Computed values

HSE06 run on rock salt SrTe (space group Fm3̄m, cubic) finished: theoretical min. direct gap = 3.29 eV; vs measured: smallest direct gap 3.6 eV (optical spectroscopy)
r²SCAN run on Ta₄C₃ (space group R3m, rhombohedral) finished: V/N = 12.3 A^3/atom
HSE06 run on portlandite Ca(OH)₂ finished: theoretical energy gap = 6.13 eV
r²SCAN run on Pt₂CdZn (space group P4/mmm, tetragonal) finished: ΔEf = -0.53 eV/atom
r²SCAN run on Nb₂BeBP (space group P6̄m2, hexagonal) finished: line resistivity at 8 nm linewidth and 300 K (square cross-section, r2SCAN) = 52.4 micro-ohm cm
r²SCAN run on Li2Pt2H3 (space group Cmmm) finished: plasma energy ħω_p (r2SCAN) = 8.06 eV, line resistivity at 8 nm linewidth and 300 K (square cross-section, r2SCAN) = 7.0 micro-ohm cm, phonon contribution to the resistivity at 77 K (Ziman formula, r2SCAN meta-GGA) = 0.41 micro-ohm cm, phonon-limited temperature coefficient of resistivity α (r2SCAN, 300 K) = 0.566 % per K, r2SCAN Drude scattering time τ at 300 K = 17.7 fs, maximum-to-minimum directional resistivity ratio = 1.91
r²SCAN run on Sc₂O₂S (space group P6₃/mmc, hexagonal) finished: static k value = 16.7
HSE06 run on Sb₃AsO₆ (space group P1̄, triclinic) finished: theoretical energy gap = 4.03 eV
GGA-PBEsol run on La2Ru2I (space group P63/mmc) finished: crystallographic density Dx = 7.26 g cm⁻³, electronic DOS g(EF) = 1.07 per eV per atom
r²SCAN+rVV10 run on K₄OI₂ (space group I4/mmm, tetragonal) finished: magnetic moment per atom = 0.00 μB/atom
r²SCAN run on MoB3 (space group R-3m) finished: V/N = 9.1 A^3/atom
GGA-PBEsol run on LiBaAuSb₂ (space group P4/nmm, tetragonal) finished: resistivity of a square wire of width 8 nm at 300 K = 54.1 micro-ohm cm
r²SCAN run on Y2Ni2In (space group Cmmm) finished: crystallographic density Dx = 6.70 g cm⁻³, energy relative to competing phases = -37 meV per atom, cohesive energy Ec = 4.53 eV/atom, electronic DOS g(EF) = 0.53 per eV per atom
r²SCAN+rVV10 run on RbTlI2 (space group P4/mmm) finished: ground-state exciton binding energy including lattice screening = 0.0926 eV, ground-state exciton radius with lattice screening = 11.4 angstrom, energy below which phonons contribute 90% of the ionic screening = 14 meV, fraction of the lowest exciton's binding energy lost to lattice screening = 44 %, direct-exciton binding energy Eb divided by the energy ħω of the highest polar modes = 6.77
r²SCAN run on Sc4RuCd5 (space group P4/m) finished: majority-minus-minority spin polarisation of the current = 0.0 %, smallest unscreened plasma frequency for any polarisation direction = 3.56 eV, ωp (maximum over directions) = 3.60 eV, resistivity × mean free path (ρλ) = 17.9 10⁻¹⁶ Ω m², best-axis resistivity scaling figure of merit ρ0 × λ = 17.4 10⁻¹⁶ Ω m², worst-axis ρλ product = 19.1 10⁻¹⁶ Ω m²
Boltzmann equation in PET-MAD, on a structure that the potential relaxed and DFT didn't run on TlLaW₂O₈ (space group I4̄, tetragonal), temperature: 300 finished: MLIP-BTE ⟨κ_lat⟩ at 300 K = 1.68 W/mK, lattice contribution to the thermal conductivity at 300 K, maximum over all directions (Boltzmann transport, machine-learnt potential) = 1.80 W/mK, LTC in the most thermally resistive direction at 300 K from the phonon Boltzmann equation with MLIP force constants = 1.44 W/mK, ratio of κL along the most conductive direction to that along the least conductive at 300 K (Boltzmann transport, ML interatomic potential) = 1.25, directionally averaged lattice thermal conductivity κL of the isotopically pure crystal at 300 K from the phonon BTE with an ML potential = 1.69 W/mK, MLIP-predicted mean relative line width of the phonon modes at 300 K from the Peierls-Boltzmann equation = 3.6 %